Computed values

## trigonal C2SiTi (#156), +2.25% uniaxial strain along [11-20]
DFT (r2SCAN) results
V/N: 12 A^3/atom

## antifluorite Li2O, -1% biaxial strain in the (001) plane
DFT (LDA) results
V/N: 7 A^3/atom
measured: unstrained Li2O (Fm-3m): volume 8.18 Å³/atom (diffraction)

## antifluorite Li2Se
SevenNet-0 (machine-learned potential) results
V/N: 19 A^3/atom
measured: volume 18.05 Å³/atom (diffraction)

## rhombohedral Ba2ClCuO2 (#166), +1% uniaxial strain along [0001]
PET-MAD-S 1.6 (machine-learned potential) results
V/N: 25 A^3/atom
measured: unstrained Ba2ClCuO2 (R-3m): volume 24.99 Å³/atom (diffraction)

## tetragonal ordered In0.5Al0.5P (#115), +0.8% biaxial strain in the (100) plane
PBE+D3(BJ) results
V/N: 23 A^3/atom

## AlBNP (P3m1), -0.5% uniaxial strain along [11-20]
PET-OMat-S (machine-learned potential) results
V/N: 12 A^3/atom

## Ni2Ga3 (P-3m1)
PET-OMAD-S (machine-learned potential) results
V/N: 14 A^3/atom
measured: volume 13.89 Å³/atom (diffraction)

## alpha-GeTe (R3m), at 2 GPa
DFT (PBEsol) results
V/N: 25 A^3/atom
measured: GeTe (Fm-3m) at ambient pressure: volume 27.27 Å³/atom (diffraction)

## rhombohedral BiS2Tl (#166)
DFT (LDA) results
V/N: 25 A^3/atom
measured: volume 26.59 Å³/atom (295 K, diffraction)

## trigonal CMoSiW (#156)
MACE-MPA-0 (machine-learned potential) results
V/N: 12 A^3/atom

## trigonal MoW2 (#164)
PET-OMat-S (machine-learned potential) results
V/N: 16 A^3/atom

## trigonal Ag3In (#164)
DFT (LDA) results
V/N: 18 A^3/atom
measured: Ag3In (Pm-3m): volume 17.79 Å³/atom (diffraction)

## CaBa3 (Pm-3m)
DFT (PBEsol) results
V/N: 54 A^3/atom

## trigonal Al2MoN2V3 (#156)
MACE-MPA-0 (machine-learned potential) results
V/N: 12 A^3/atom

## cubic perovskite CdCsF3 (#221), +1% biaxial strain in the (001) plane
DFT (LDA) results
V/N: 17 A^3/atom

## tetragonal Ga2InN3 (#119)
PET-OMAD-S (machine-learned potential) results
V/N: 13 A^3/atom

## α-Li3Sb
DFT (PBEsol) results
V/N: 19 A^3/atom
measured: volume 19.88 Å³/atom (diffraction)

## LiPt5 (P6/mmm)
PET-OMAD-S (machine-learned potential) results
V/N: 17 A^3/atom

## KTaO3 (Pm-3m), +1% biaxial strain in the (001) plane
DFT (PBE) results
V/N: 13 A^3/atom
measured: unstrained KTaO3 (Pm-3m): volume 12.69 Å³/atom (298 K, diffraction)

## cubic C4HfTa3 (#221)
PET-MAD-S 1.6 (machine-learned potential) results
V/N: 11 A^3/atom

## cubic GeInTi3 (#221)
DFT (PBEsol) results
V/N: 20 A^3/atom

## orthorhombic ordered Sn0.5Ge0.5 (#51)
GFN1-xTB (tight binding) results
V/N: 28 A^3/atom

## ZnHg3Se4 (P-43m)
revPBE+D3 results
V/N: 27 A^3/atom

## hexagonal Ti (#191)
LAK results
V/N: 18 A^3/atom
measured: Ti (P63/mmc): volume 17.64 Å³/atom (diffraction)

## Pb2ZnTe3 (P-3m1)
PET-OMAD-S (machine-learned potential) results
V/N: 29 A^3/atom

## tetragonal NbP (#109)
PET-OMAD-S (machine-learned potential) results
V/N: 16 A^3/atom

## alpha-cristobalite O2Si (#92), at 3 GPa
DFT (PBEsol) results
V/N: 13 A^3/atom
measured: O2Si (P41212) at ambient pressure: volume 14.36 Å³/atom (301 K, diffraction)

## tetragonal Cu2NiRu (#139)
DFT (PBE) results
V/N: 12 A^3/atom

## tetragonal AgIr2W (#123)
DFT (PBEsol) results
V/N: 15 A^3/atom

## InAl2N3 (P3m1), +1.5% biaxial strain in the (0001) plane
PET-MAD-S 1.6 (machine-learned potential) results
V/N: 12 A^3/atom

## chalcopyrite AlCuS2 (#122)
DFT (LDA) results
V/N: 18 A^3/atom
measured: volume 18.57 Å³/atom (diffraction)

## AlAs, -1.2% uniaxial strain along [110]
AM05 results
V/N: 23 A^3/atom
measured: unstrained AlAs (F-43m): volume 22.67 Å³/atom (diffraction)